First-principles data

MACE-MPA-0 (machine-learned potential) run on orthorhombic tridymite (silica) [C222_1, #20], +0.8% biaxial strain in the (010) plane finished: volume = 16 Å^3/atom [experiment: unstrained SiO2 (C2221): volume = 15.08 Å³/atom (diffraction)]